Simulation summary

Experiment gives ZrO2 (P42/nmc) at ambient pressure a volume of 11.16 Å³/atom (diffraction). With PBEsol, we obtain for ZrO2 in P42/nmc (at 5 GPa) a volume of 10.7 Å^3/atom. With PBEsol, we obtain for nickel monoselenide in P42/mmc, #131 (remark: doubtful: the average over energy may be far from the value at the Fermi level itself, and can even change the other way) an electronic density of states near the Fermi level (within about 0.2 eV) of 0.545 states/eV per atom. With r2SCAN, we obtain for hexagonal lanthanum(III) oxide a c33 of 133.8 GPa and a c44 of 63.79 GPa. In experiments on unstrained MgCr2O4 (I41/amd), the ordered moment is 1.63 μB (for Cr, neutron powder diffraction). Calculations on MgCr2O4 in I41/amd (+1% biaxial strain in the (001) plane) with r2SCAN yield a hole effective mass (harmonic mean over directions) of 2.216 m₀, a largest on-site spin moment of 2.837 μ_B, an energy relative to the unstrained structure of 1.421 meV atom⁻¹ and a ⟨σ_∥⟩ (tension positive) of 2.310 GPa. When unstrained SnO2 (tetragonal, P42/mnm) is measured, the band gap is 3.6 eV. With HSEsol, we obtain for rutile tin(IV) oxide (-2% isotropic strain within the (001) plane) a theoretical lowest direct bandgap of 2.451 eV. With r2SCAN, we obtain for MgZnO2 in R3m, #160 (-1.2% isotropic strain within the (0001) plane) a volume of 11.6 Å^3/atom. With GFN1-xTB (tight binding), we obtain for GaAlAs2 in Pmc21 a relative energy vs. Cm ordering of -1.663 meV atom⁻¹. Calculations on CuGaCd in Pmmm, #47 with PBEsol yield a distance from copper to the furthest atom in its first coordination sphere of 2.773 Å. With r²SCAN+rVV10, we obtain for CoNi2Si6 in P-3m1 an electronic density of states near the Fermi level (within about 0.2 eV) of 0.140 states/eV per atom. With rSCAN, we obtain for Si2GeSn in Cm (+5.4% shear strain between [010] and [100]) an electronic density of states near the Fermi level (within about 0.4 eV) of 0.098 states/eV per atom. Calculations on Ga3AlP2As2 in Cm, #8 (-1.5% [001] uniaxial strain) with PBE yield a wavenumber of the lowest-lying optical phonon at the Brillouin zone centre (negative if imaginary) of 66.04 cm^-1. Experiment gives InN (P63mc) a volume of 15.39 Å³/atom (diffraction). Calculations on wurtzite InN in P63mc with PBE yield a volume of 16.1 Å^3/atom. As measured, Ta2C (P-3m1) has a volume of 13.77 Å³/atom (293 K, diffraction). With SevenNet-0 (machine-learned potential), we obtain for α-ditantalum carbide in P-3m1, #164 a volume of 14.0 Å^3/atom. Calculations on Ba2ZrSnO6 in P4/mmm, #123 (-1% [001] uniaxial strain) with PBEsol yield a volume of 14.3 Å^3/atom. With PBEsol, we obtain for WRe2 in P-3m1, #164 an electronic density of states near the Fermi level (within about 0.2 eV) of 0.877 states/eV per atom. Calculations on Pt4As7Sb in R3, #146 with MACE-MPA-0 (machine-learned potential) yield a Voigt–Reuss–Hill shear modulus of 63.28 GPa, an E_Hill of 163.2 GPa, a c11 of 213.3 GPa, a c12 of 84.46 GPa, a c13 of 91.74 GPa and a c33 of 198.0 GPa.